[HSE06+D3] HfClI3 [P63mc]: calculated band gap E_g = 4.13 eV
[HSE12] S [Pnnm]: calculated band gap E_g = 3.55 eV [lab value: S (orthorhombic, Fddd): band gap = 2.6 eV]
[WC] Nb₆Pd₃Au [Amm2, #38]: calculated band gap E_g = 0.00 eV
[DFT-PBEsol] TiNbPtSi3 [Amm2]: calculated band gap E_g = 0.00 eV
[DD-r2SCANH] Hf₂Ni₂AlAs [I4̄2d, #122], +2% [001] uniaxial strain: calculated band gap E_g = 0.81 eV
[OFR2] AuTaS₃ [Cmcm, #63], at 16 GPa: calculated band gap E_g = 0.00 eV
[DFT-r2SCAN] Zn₆MnO₈ [Fm3̄m, #225]: calculated band gap E_g = 1.96 eV
[DFT (LDA)] cadmium metasilicate [R3̄, #148]: calculated band gap E_g = 2.37 eV [lab value: CdSiO3 (P21/c): band gap = 5.1 eV (powder, 10 K, synchrotron UV-VUV luminescence excitation edge)]
[DFT-r2SCAN] Ba6Zn5O15 [R32] (remark: doubtful: a missing or small moment may come from starting with too little spin, or none): calculated band gap E_g = 0.00 eV
[DFT-HSE06] dimanganese trisulfide [R3̄c, #167], at 3 GPa: calculated band gap E_g = 0.00 eV
[DSH] Ga2SiGeO6 [P31m], at 6 GPa: calculated band gap E_g = 6.49 eV
[DFT-HSE06] Mg₂TiSiN₄ [Pmn2₁, #31], +1% isotropic strain within the (001) plane: calculated band gap E_g = 3.96 eV